crystal & space group & case & theory & remark & result & lab value \\
\hline
ZrTiN2 & No. 187 & constrained to the HfZrN2 lattice & PW91 & - & mean density of states in a window of roughly ±0.2 eV centred on EF 0.342 states/eV per atom; mean Fermi speed 3.662 10⁵ m/s & - \\
In2AlSb3 & P3m1 & - & GGA-PBE & - & lowest ω_opt(Γ) (< 0 if imaginary) 23.40 cm⁻¹ & - \\
NiCo2Fe & No. 12 & - & EAM (force field) & - & bulk modulus B 167 GPa & - \\
magnesium germanium nitride & No. 156 & - & GGA-PBE & without LO-TO splitting & highest optical phonon frequency at Γ 794 cm⁻¹ & - \\
BiInSe3 & - & sheet, +1.6% biaxial strain in its plane & PBE+D4 & doubtful & conduction band minimum below the vacuum level 5.15 eV & - \\
Ga2InAg3C3 & No. 189 & - & GGA-PBEsol & doubtful & mean density of states in a window of roughly ±0.2 eV centred on EF 0.124 states/eV per atom & - \\
NiCoFe & No. 107 & biaxial ε∥ = +2%, (100) plane & GGA-PBE & - & magnetic moment 1.67 μB/atom & unstrained Fe0.333Co0.333Ni0.333 (alloy, Fm-3m): saturation moment per atom 1.702 μB (5 K, SQUID magnetometry) \\
Zr2SrBaO6 & No. 123 & - & HSE06@PBE & - & calculated direct gap Eg,dir 5.429 eV & - \\
tetragonal Pb2CsBr5 & No. 140 & - & HSE06@PBE & - & calculated direct gap Eg,dir 4.199 eV & - \\
Ga3AlN4 & No. 6 & - & GFN1-xTB (tight binding) & - & volume 12.8 Å^3/atom & - \\
PtIrGeSi & No. 6 & biaxial ε∥ = +3%, (001) plane & LAK & - & mean density of states in a window of roughly ±0.2 eV centred on EF 0.163 states/eV per atom & - \\
trigonal tellurium & No. 152 & +1% [1-100] uniaxial strain & MACE-MPA-0+D3(BJ) (machine-learned potential) & doubtful: it relaxed to a cell whose proportions differ from the given one's by over 8% & volume 30.9 Å^3/atom & unstrained Te (P3121): volume 33.99 Å³/atom (diffraction) \\
Si3CGe2 & No. 8 & - & GGA-PBEsol & - & formation energy 0.27 eV per atom & - \\
AgCu2Ga & F-43m & - & GGA-PBEsol & - & mean density of states in a window of roughly ±0.2 eV centred on EF 0.268 states/eV per atom; mean Fermi speed 12.07 10⁵ m/s; second-order elastic constant C11 131.4 GPa; second-order elastic constant C12 136.6 GPa; second-order elastic constant C44 65.87 GPa & - \\
NbPb2ScO6 & No. 123 & - & MACE-MPA-0 (machine-learned potential) & - & volume 13.9 Å^3/atom & - \\
face-centered cubic gold & - & - & r2SCAN meta-GGA & - & bulk modulus B 156 GPa & bulk modulus 167 GPa \\